Computed values

NaLiTaNbO6 (space group R3) | PBEsol | a: 5.335 Å | lattice parameter c: 13.76 Å | calculated density: 5.870 g/cm³ | mean nearest-neighbour (NN) spacing: 1.975 Å
In2PSb (space group P3m1, no. 156) | PBE | a: 4.440 Å | lattice parameter c: 7.332 Å | calculated density: 5.074 g/cm³ | mean nearest-neighbour (NN) spacing: 2.662 Å
NiHgF4 (space group P2_1/c, no. 14) | PBE+U | a: 6.156 Å | lattice parameter b: 5.090 Å | lattice parameter c: 11.14 Å | lattice parameter β (conventional cell): 98.10 °
AlNiFeRu (space group F-43m, no. 216) | PBE | a: 5.883 Å | calculated density: 7.915 g/cm³ | mean nearest-neighbour (NN) spacing: 2.547 Å
TaHfVSe6 (space group P3m1, no. 156) | PBE+D3(BJ) | a: 3.514 Å | lattice parameter c: 17.98 Å | calculated density: 7.635 g/cm³ | mean nearest-neighbour (NN) spacing: 2.584 Å
Nb2HfPb3O9 (space group Cmmm, no. 65), (001)-plane biaxial strain: +1.2% | r2SCAN | a: 5.856 Å | lattice parameter b: 17.47 Å | lattice parameter c: 4.047 Å | calculated density: 9.064 g/cm³ | mean nearest-neighbour (NN) spacing: 2.206 Å | shortest Hf nearest-neighbour distance: 2.024 Å
TiSrLiH6 (space group F-43m, no. 216), uniaxial strain ε = -3% along [111] | PBEsol | a: 7.560 Å | calculated density: 2.285 g/cm³ | mean nearest-neighbour (NN) spacing: 1.933 Å | shortest Li nearest-neighbour distance: 1.886 Å | distance from lithium to the furthest atom in its first coordination sphere: 1.991 Å | average lateral strain: 1.183 %
Mo3WSe4Te4 (space group P-6m2, no. 187), (0001)-plane biaxial strain: +1% | rev-vdW-DF2 | a: 3.453 Å | lattice parameter c: 26.95 Å | calculated density: 7.747 g/cm³ | mean nearest-neighbour (NN) spacing: 2.633 Å | shortest Se nearest-neighbour distance: 2.564 Å | distance from selenium to the furthest atom in its first coordination sphere: 2.573 Å
MnBaAsCl (space group Cm, no. 8), (001)-plane biaxial strain: +3.6% | rev-vdW-DF2 | a: 7.718 Å | lattice parameter b: 4.557 Å | lattice parameter c: 6.834 Å | calculated density: 4.182 g/cm³ | mean nearest-neighbour (NN) spacing: 2.672 Å | shortest As nearest-neighbour distance: 2.621 Å
VNbO4 (space group Pc), -1.6% biaxial strain in the (001) plane | PBEsol | a: 5.446 Å | lattice parameter b: 4.624 Å | lattice parameter c: 5.600 Å | calculated density: 5.406 g/cm³ | mean nearest-neighbour (NN) spacing: 1.926 Å | shortest Nb nearest-neighbour distance: 1.918 Å
Si3C2Ge (space group I-4m2, no. 119) | PBEsol | a: 3.255 Å | lattice parameter c: 14.84 Å | calculated density: 3.820 g/cm³ | mean nearest-neighbour (NN) spacing: 1.987 Å
D022 VNi3 (space group I4/mmm) | PBEsol | a: 3.480 Å | lattice parameter c: 7.110 Å | calculated density: 8.758 g/cm³ | mean nearest-neighbour (NN) spacing: 2.461 Å | shortest Ni nearest-neighbour distance: 2.461 Å | distance from nickel to the furthest atom in its first coordination sphere: 2.487 Å; vs measured: a = 3.543, c = 7.221 Å